Calculated properties

r2SCAN run on KAg2PSe4 (I-42m) (remark: without LO-TO splitting) finished: highest-frequency Γ mode without LO–TO splitting = 406 cm⁻¹
HISS run on tetragonal CaGeN (P4/nmm, No. 129), +2% uniaxial deformation along [001] finished: cell volume per atom = 16 Å3/atom
r2SCAN run on orthorhombic ordered AlP0.75As0.25 (Amm2, No. 38) finished: CBM effective mass = 0.31 mₑ
r2SCAN+D3(BJ) run on trigonal ordered Zr0.5Ti0.5S2 (P-3m1, No. 164), ε_biax = -1.5% in the (0001) plane finished: strain component in the direction normal to (0001) = 0.627 %
GW (G₀W₀@r2SCAN) run on orthorhombic Cu2GeSSe2 (Cmc21, No. 36) finished: calculated Eg^dir = 0.490 eV
PBEsol+U run on orthorhombic Ti6C (Cmmm, No. 65), fixed Ti6O cell finished: calculated energy band gap = 0.0 eV
GFN1-xTB (tight binding) run on trigonal ordered In0.5Ga0.5N (P3m1, No. 156) finished: cell volume per atom = 15 Å3/atom
HSEsol run on rhombohedral MgSc2HfO6 (R-3, No. 148) finished: frequency of the lowest Γ-point optical mode (negative values denote imaginary frequencies) = 138.2 cm⁻¹
r2SCAN run on monoclinic Ca2ZrSnN4 (P2/m, No. 10), P = 2 GPa (remark: without LO-TO splitting) finished: highest-frequency Γ mode without LO–TO splitting = 631 cm⁻¹
MEAM (force field) run on fct CoPt, +2% uniaxial deformation along [001] (remark: without LO-TO splitting) finished: highest-frequency Γ mode without LO–TO splitting = 214 cm⁻¹
PBEsol run on K2ThCu2S4 (C2/m), +1.5% biaxial strain in the (100) plane, other dimensions held finished: strain energy Es = 2.937 meV/atom, ⟨σ∥⟩ (tension positive) = 1.346 GPa
PBEsol run on tetragonal RhCu7 (P4/mmm, No. 123) finished: cell volume per atom = 12 Å3/atom
PBEsol run on Zr2Al3 (P4/m) finished: phonon resistivity ρph perpendicular to c at T = 300 K = 31.27 μΩ·cm, c-axis electron-phonon resistivity at 300 K = 44.83 μΩ·cm, EPC constant λ = 0.335, conduction-electron mean free path at 300 K = 5.702 nm
r2SCAN+rVV10 run on trigonal HgP2 (P-3m1, No. 164) finished: calculated energy band gap = 0.3 eV
LDA run on tetragonal ordered InAs0.75Sb0.25 (P-4m2, No. 115) finished: calculated energy band gap = 0.0 eV
PBEsol run on orthorhombic La2NiZn (Amm2, No. 38) finished: longest Ni bond length in the first coordination shell = 3.125 angstrom
r2SCAN run on ZrNi2Si2 (I4/mmm) finished: N(E) within ~0.2 eV of EF = 0.548 states/eV per atom
PET-OMAD-S (machine-learned potential) run on cubic Sr2Pb (Fm-3m, No. 225) finished: cell volume per atom = 43 Å3/atom; vs experimental value: Sr2Pb (Pnma): volume = 38.47 Å³/atom (diffraction)
r2SCAN run on tetragonal CsRb2TlCl4 (I4/mmm, No. 139) finished: mean electronic dielectric constant ε∞ = 2.649, polarization-averaged long-wavelength refractive index = 1.627, refractive index difference ne − no = -0.008
r2SCAN run on tetragonal YSc2InN4 (P4/mmm, No. 123) finished: calculated energy band gap = 0.7 eV
PET-OMAD-S+D3(BJ) (machine-learned potential) run on SiSSe (Ima2), -1% biaxial strain in the (010) plane (remark: doubtful: it relaxed to a cell whose proportions differ from the given one's by over 8%) finished: strain energy Es = 0.692 meV/atom, ⟨σ∥⟩ (tension positive) = -0.491 GPa
Stillinger-Weber (force field) run on trigonal Cd4Hg2STe5 (P3m1, No. 156), ε_biax = -2% in the (0001) plane finished: cell volume per atom = 31 Å3/atom
HISS+SOC run on rhombohedral Ga3Al4P7 (R3m, No. 160) finished: calculated Eg^dir = 3.217 eV
vdW-DF-cx run on Fe6IrRh2Au3 (C2/m) (remark: doubtful: it includes the strain energy of another functional's geometry) finished: formation energy from the elements = 0.1 eV per atom
r2SCAN run on monoclinic Ba4Hg2BiAsSb2 (Pm, No. 6) finished: formation energy from the elements = -1.0 eV per atom
r2SCAN+rVV10 run on PbZnSSe (P63mc) finished: direction-averaged hole mass mh (harmonic mean) = 0.497 mₑ
PBEsol run on Hf2Zr4Ga3O3 (P1) finished: cell volume per atom = 15 Å3/atom
HISS run on monoclinic AgSeO3 (P21/m, No. 11) finished: calculated Eg^dir = 2.736 eV
r2SCAN run on orthorhombic GeHfO4 (Cmmm, No. 65) finished: direction-averaged hole mass mh (harmonic mean) = 1.659 mₑ
HLE17 run on tetragonal Mg2AgGaSe4 (I-42m, No. 121) (remark: doubtful) finished: direction-averaged hole mass mh (harmonic mean) = 0.808 mₑ
optB86b-vdW run on orthorhombic BaCu4As2 (Cmmm, No. 65), P = 15 GPa finished: N(E) within ~0.2 eV of EF = 0.348 states/eV per atom
MACE-MPA-0 (machine-learned potential) run on GaInSSe (R3m) (remark: doubtful: it relaxed to a cell whose proportions differ from the given one's by over 8%; without LO-TO splitting) finished: highest-frequency Γ mode without LO–TO splitting = 265 cm⁻¹